## dimagnesium silicide (space group Fm-3m), (110) in-plane biaxial strain of -0.5%
r2SCAN meta-GGA results
density: 2.027 g/cm³
mean distance to the nearest neighbour: 2.727 Å
shortest distance from Mg to its first shell of neighbours: 2.727 Å
longest distance from Mg to its first shell of neighbours: 2.738 Å
strain normal to the (110) plane: 0.194 %
experimental value: unstrained Mg2Si (Fm-3m): density = 1.94 g/cm³ (300 K)

## lithium iodide (space group P63mc)
DFT (PBEsol) results
computed band gap: 4.32 eV
experimental value: LiI (P63mc): optical gap = 6.12 eV (film, exciton spectrum)

## AlSb (space group F-43m), at 0.5 GPa
DFT (PBEsol) results
bulk modulus: 56 GPa
experimental value: AlSb (zincblende, F-43m) at ambient pressure: bulk modulus = 58.2 GPa

## Föppl-structure dilithium peroxide, (11-20) in-plane biaxial strain of +1.5%
HSE06@PBE results
computed band gap: 4.31 eV
experimental value: unstrained LiO (P63/mmc): optical gap = 3.0 eV (powder, 295 K, UV/Vis diffuse reflectance)